We ran DFT (PBEsol) on SrIn$_{2}$Ag (space group P4/mmm) and found that its N(E) within ~0.4 eV of E$_{F}$ is 0.380 states/eV per atom. We ran DFT (r2SCAN) on ferroelectric LiTaO3 (space group R3c) and found that its calculated bandgap energy is 4.2 eV. When it is measured, the optical gap is 4.64 eV (single crystal, optical absorption). We ran vdW-DF2 on neutral antisite gallium on the silver sublattice (Ga$_{\mathrm{Ag}}$) in α-silver gallium oxide (space group R$\bar{3}$m) (relative to the pure elements, supercell of 28 atoms) (remark: doubtful: it includes the strain energy of another functional's geometry) and found that its formation energy E$_{f}$ is -0.3 eV. We ran DFT (r2SCAN) on a neutral Sn vacancy in SnS2 (space group Fd-3m) (48-atom cell) and found that its total spin magnetic moment of the cell is 2 Bohr magnetons and its largest local spin magnetic moment μ$_{spin}$ is 0.483 Bohr magnetons. We ran DFT (PBE) on the (11$\bar{2}$0) facet of Y$_{2}$O$_{2}$Se (yttrium oxyselenide) (space group P$\bar{3}$m1) (3.8 Å thin film) and found that its specific surface energy is 0.9 J/m^2. When Zr$_{2}$Br$_{3}$Cl$_{5}$ (space group P1) is calculated with TPSS (remark: doubtful), the m$_{e}$* is 3.16 m_0. When CuAu-type InGaP$_{2}$ is calculated with PBEsol+D3, the Debye temperature derived from elastic moduli is 345.1 K. When delafossite copper indium oxide(10$\bar{1}$0) (space group R$\bar{3}$m) (5.7 Å thin film) is calculated with DFT (PBEsol), the average distance from each atom to its closest neighbor is 1.870 Å, the film thickness (nucleus to nucleus) is 5.187 Å and the smallest interatomic separation is 1.736 Å. When Ru$_{2}$Pt$_{2}$NiAl$_{5}$(110) (space group P4mm) (8.7 Å thin film) is calculated with DFT (r2SCAN), the N(E) within ~0.2 eV of E$_{F}$ is 0.411 states/eV per atom. When a nanosheet of Ge$_{2}$SSe (space group Pmc2$_{1}$) (3 monolayers) is calculated with rev-vdW-DF2, the cleaving energy is 0.5 J/m^2. We ran DFT (r2SCAN) on Lu$_{2}$Si$_{2}$O$_{7}$ (lutetium pyrosilicate) (space group C2/m) and found that its calculated bandgap energy is 5.2 eV. In experiments on it, the optical gap is 7.15 eV (10 K, exciton peak in synchrotron VUV luminescence excitation). We ran r2SCAN+D3(BJ)-ATM on MgZn$_{4}$S$_{3}$O$_{2}$ (space group Imm2) and found that its cell volume per atom is 16 Å³/atom. When a nanosheet of HfSnSe$_{2}$Te$_{2}$ (space group Pm) (2 monolayers) is calculated with r2SCAN+D3(BJ) (remark: doubtful), the work function φ is 5.5 eV. When CuPt-ordered InGaSb2 (space group R3m) is calculated with optB86b-vdW (remark: doubtful), the N(E) within ~0.2 eV of E$_{F}$ is 0.028 states/eV per atom. When YAl$_{2}$N$_{3}$(110) (space group Cmc2$_{1}$) (15.0 Å thin film) is calculated with DFT (PBEsol), the ionization potential is 3.8 eV. We ran SevenNet-l3i5 (machine-learned potential) on InGa2AlO6 (space group R3) and found that its bulk modulus K is 187 GPa. When a nanosheet of 3R-tungsten disulfide (1L nanosheet) is calculated with HSE06@PBE, the calculated bandgap energy is 2.4 eV. Experiment gives WS2 (R3m) an optical gap of 2.0 eV (nanostructure, 1 layer, 295 K, photoluminescence). When D03-ordered triiron aluminide(110) (4.1 Å thin film) is calculated with EAM (force field), the specific surface energy is 1.5 J/m^2. We ran DFT (PBE) on TiWAl$_{6}$(010) (space group C2/m) (3.8 Å thin film) and found that its specific surface energy is 1.9 J/m^2. When Ru$_{3}$IrO$_{8}$ (space group R$\bar{3}$) is calculated with DFT (PBE), the a-axis lattice constant is 6.906 Å and the unit-cell parameter c is 8.465 Å. When a (0001) thin film of Te (tellurium) (approx. thickness 12 Å, S instead of the outermost Te) is calculated with DFT (PBEsol), the calculated bandgap energy is 0.0 eV. We ran r2SCAN+rVV10 on a sheet of AgP2BiSe6 (space group R-3) (1 layer) (remark: doubtful) and found that its ionization potential is 5.9 eV. We ran DFT (r2SCAN) on Hf$_{2}$TiNbO$_{8}$ (space group I$\bar{4}$m2) (remark: doubtful: it includes the strain energy of another functional's geometry) and found that its energy of mixing ΔE$_{mix}$ (reference states: HfNbO$_{4}$ and HfTiO$_{4}$, both in space group I41/amd) is -32.70 meV/atom. We ran MACE-MPA-0 (machine-learned potential) on Au$_{2}$AlGa$_{3}$ (space group Pn$\bar{3}$m) and found that its bulk modulus K is 77 GPa. When Cd$_{3}$ZnTe$_{3}$Se (space group R3m) is calculated with SevenNet-0 (machine-learned potential), the formation energy per atom is -0.5 eV atom⁻¹. We ran DFT (r2SCAN) on TiSnSi$_{2}$O$_{8}$ (space group P3m1) and found that its m$_{e}$* is 1.11 m_0. We ran DFT (r2SCAN) on chalcopyrite silver gallium sulfide (remark: doubtful: it includes the strain energy of another functional's geometry) and found that its formation energy per atom is -0.6 eV atom⁻¹. When AgGaS2 (I-42d) is measured, the formation enthalpy is -302.8 kJ/mol (298 K, EMF). We ran MS2 on CsRbSiBrI$_{5}$(010) (space group Imm2) (15.9 Å thin film) and found that its electron affinity (EA) is 5.1 eV. When Pb$_{2}$SnSe$_{2}$S (space group Fmm2) is calculated with DFT (PBEsol), the crystal density is 7.455 g/cc, the average distance from each atom to its closest neighbor is 2.949 Å and the S–neighbour distance averaged over the 6 closest atoms is 2.972 Å. We ran hybrid DFT (HSE06) on AgGaSeS (space group I2$_{1}$2$_{1}$2$_{1}$) (remark: doubtful: it includes the strain energy of another functional's geometry) and found that its energy of mixing ΔE$_{mix}$ (reference states: AgGaS$_{2}$ and AgGaSe$_{2}$, both in space group I$\bar{4}$2d) is 5.820 meV/atom. When GeSi$_{3}$O$_{8}$ (space group C2/m) is calculated with SevenNet-0+D3(BJ) (machine-learned potential), the cell volume per atom is 8 Å³/atom. When WCTe (space group Cmc21) is calculated with PBE+D3(BJ), the a-axis lattice constant is 2.962 Å, the unit-cell parameter c is 4.823 Å, the crystal density is 10.88 g/cc, the average distance from each atom to its closest neighbor is 2.221 Å and the average interlayer distance d is 6.913 Å.